First-principles data

r²SCAN gives NiAs-type platinum monobismuthide an electron phonon coupling lambda of 0.52, a three lowest branches share of lambda of 47 %, a superconducting temperature of 0.74 K, a superconducting temperature anisotropic of 0.84 K, a superconducting temperature by McMillan's formula of 0.84 K and a superconducting temperature by Allen and Dynes formula of 0.85 K. Experimentally, it has an electron–phonon coupling constant of 0.526 (by McMillan's formula from the critical temperature, on a single crystal) and a superconducting temperature of 1.21 K (B8_1).
PBEsol + spin-orbit coupling gives C14 CeOs2 (P63/mmc) an electron phonon coupling lambda of 0.61, a three lowest branches share of lambda of 25 %, a superconducting temperature of 1.6 K, a superconducting temperature anisotropic of 1.5 K, a superconducting temperature by McMillan's formula of 1.8 K and a superconducting temperature by Allen and Dynes formula of 1.8 K. Experimentally, it has a superconducting temperature of 1.1 K (C14 (hexagonal Laves, MgZn2 type), powder, midpoint of transition, ac magnetic susceptibility).
r²SCAN gives SrNiIn4 (Cmcm) an electron phonon coupling lambda of 0.35, a three lowest branches share of lambda of 16 %, a superconducting temperature of 0.00 K, a superconducting temperature anisotropic of 0.00 K, a Sommerfeld coefficient with phonon enhancement of 7.0 mJ/(K² mol of formula units) and a states of both spins at Fermi level of 0.37 per eV per atom.
r²SCAN gives Hf6Al2N (Fm-3m) an electron phonon coupling lambda of 1.00, a three lowest branches share of lambda of 16 %, a superconducting temperature of 8.8 K, a superconducting temperature anisotropic of 9.5 K, a superconducting temperature by McMillan's formula of 9.0 K and a superconducting temperature by Allen and Dynes formula of 9.6 K.
r²SCAN gives DyCd2 (P6/mmm) an electron phonon coupling lambda of 0.66, a three lowest branches share of lambda of 62 %, a superconducting temperature without 4f moments of 1.6 K, a superconducting temperature anisotropic without 4f moments of 2.0 K, a superconducting temperature by McMillan's formula without 4f moments of 1.8 K and a superconducting temperature by Allen and Dynes formula without 4f moments of 1.8 K.
PBEsol + spin-orbit coupling predicts that Y2Ir2Cu (Immm) has an electron phonon coupling lambda of 0.52, a three lowest branches share of lambda of 38 %, a superconducting temperature of 1.1 K, a superconducting temperature anisotropic of 1.4 K, a superconducting temperature by McMillan's formula of 1.2 K and a superconducting temperature by Allen and Dynes formula of 1.2 K.
PBEsol predicts that Fe3Al (Fm-3m) has an electron phonon coupling lambda (carriers by spin, minority) of 0.39 and a transport electron phonon coupling (carriers by spin, minority) of 0.40.
PBEsol + spin-orbit coupling predicts that SrYPt2As2 (P6_3/mmc) has an electron phonon coupling lambda of 0.47, a three lowest branches share of lambda of 13 %, a superconducting temperature of 0.56 K, a superconducting temperature anisotropic of 0.61 K, a superconducting temperature by McMillan's formula of 0.64 K and a superconducting temperature by Allen and Dynes formula of 0.65 K.
r²SCAN gives InTi4N3 (P6_3/mmc) an electron phonon coupling lambda of 0.20, a three lowest branches share of lambda of 5 %, a superconducting temperature of 0.00 K, a superconducting temperature anisotropic of 0.00 K, a Sommerfeld coefficient with phonon enhancement of 4.7 mJ/(K² mol of formula units) and a states of both spins at Fermi level of 0.21 per eV per atom.
r²SCAN predicts that YNi4P2 (P42/mnm) has an electron phonon coupling lambda of 0.31, a three lowest branches share of lambda of 11 %, a superconducting temperature of 0.00 K, a superconducting temperature anisotropic of 0.00 K, a Sommerfeld coefficient with phonon enhancement of 15 mJ/(K² mol of formula units) and a states of both spins at Fermi level of 0.70 per eV per atom.
r²SCAN predicts that Ti5Ru4Rh (P4/mmm) has an electron phonon coupling lambda of 0.33, a three lowest branches share of lambda of 42 %, a superconducting temperature of 0.00 K, a superconducting temperature anisotropic of 0.17 K, a Sommerfeld coefficient with phonon enhancement of 13 mJ/(K² mol of formula units) and a states of both spins at Fermi level of 0.40 per eV per atom.
r²SCAN gives Dy3Cu4Ge4 (Immm) an electron phonon coupling lambda of 0.18, a three lowest branches share of lambda of 18 %, a superconducting temperature without 4f moments of 0.00 K, a superconducting temperature anisotropic without 4f moments of 0.00 K, a Sommerfeld coefficient with phonon enhancement of 5.3 mJ/(K² mol of formula units) and a states of both spins at Fermi level of 0.18 per eV per atom.
r²SCAN gives La4Pd12Cu (Im-3m) an electron phonon coupling lambda of 0.12, a three lowest branches share of lambda of 24 %, a superconducting temperature of 0.00 K, a superconducting temperature anisotropic of 0.00 K, a Sommerfeld coefficient with phonon enhancement of 8.5 mJ/(K² mol of formula units) and a states of both spins at Fermi level of 0.19 per eV per atom.
r²SCAN predicts that B1 yttrium antimonide has an electron phonon coupling lambda of 0.09, a three lowest branches share of lambda of 29 %, a superconducting temperature of 0.00 K, a superconducting temperature anisotropic of 0.00 K, a Sommerfeld coefficient with phonon enhancement of 0.55 mJ/(K² mol of formula units) and a states of both spins at Fermi level of 0.11 per eV per atom.
r²SCAN gives HfZr2N3 (P-3m1) an electron phonon coupling lambda of 0.86, a three lowest branches share of lambda of 26 %, a superconducting temperature of 13 K, a superconducting temperature anisotropic of 14 K, a superconducting temperature by McMillan's formula of 14 K and a superconducting temperature by Allen and Dynes formula of 15 K.
PBEsol + spin-orbit coupling predicts that SrSn (Cmcm) has an electron phonon coupling lambda of 0.26, a three lowest branches share of lambda of 35 %, a superconducting temperature of 0.00 K, a superconducting temperature anisotropic of 0.00 K, a Sommerfeld coefficient with phonon enhancement of 2.7 mJ/(K² mol of formula units) and a states of both spins at Fermi level of 0.45 per eV per atom.